[LDA] Ti3VN4 (titanium vanadium nitride) (Pm-3m, No. 221) (remark: doubtful): cell volume per atom = 8.9 A^3/atom
[EAM (force field)] Fe6Co2PdPtNi6 (Fmm2, No. 42): cell volume per atom = 11.6 A^3/atom
[r²SCAN] Sr-La-Au compound SrLa5Au6 (Cmmm, No. 65): cell volume per atom = 27.0 A^3/atom
[PBEsol] ThSb (thorium monoantimonide) (Pm-3m, No. 221): cell volume per atom = 27.6 A^3/atom [observed: ThSb (Fm-3m): volume 31.52 Å³/atom (diffraction)]
[PBEsol] Fe4Ga3Ge (iron gallium germanide) (P4/mmm, No. 123): cell volume per atom = 11.6 A^3/atom
[PBEsol] Rb2CuAuCl2Br4 (I4/mmm, No. 139): cell volume per atom = 29.0 A^3/atom
[LDA] Y2LuScS6 (yttrium lutetium scandium sulfide) (C2/m, No. 12): cell volume per atom = 20.0 A^3/atom
[r²SCAN] Sr2Nb2O7 (strontium pyroniobate) (Cmcm, No. 63): cell volume per atom = 14.0 A^3/atom [observed: Sr2Nb2O7 (Cmc21): volume 13.58 Å³/atom (diffraction)]
[rVV10] Ca2HFBrCl (I212121, No. 24): cell volume per atom = 18.7 A^3/atom
[PET-OMAD-S (machine-learned potential)] Ba2AgB2S6 (C2/m, No. 12): cell volume per atom = 22.3 A^3/atom
[r²SCAN] Sr-Tl compound SrTl3 (Pm-3m, No. 221): cell volume per atom = 30.2 A^3/atom
[MACE-MPA-0 (machine-learned potential)] Ni-In compound Ni3In4 (C2/m, No. 12): cell volume per atom = 18.5 A^3/atom
[PET-OMAD-S (machine-learned potential)] Cs2PdS2 (cesium palladium sulfide) (Cmc21, No. 36): cell volume per atom = 28.9 A^3/atom
[PET-MAD-S 1.6 (machine-learned potential)] Pb4SnSSe4 (R3m, No. 160): cell volume per atom = 28.6 A^3/atom
[PBEsol] Pd7BiTe2 (palladium bismuth telluride) (I4/mmm, No. 139): cell volume per atom = 18.4 A^3/atom
[GAM] Zr4Ir4FeCoNi2Al4 (I-42m) (remark: doubtful): cell volume per atom = 15.3 A^3/atom